C15 ZrV₂ (Fd3̄m, no. 227) (-2.4% isotropic strain within the (001) plane) was studied in r2SCAN+rVV10, where its volume equals 16.3 Å³/atom. As measured, unstrained ZrV2 (Fd-3m) has a volume of 17.15 Å³/atom (diffraction).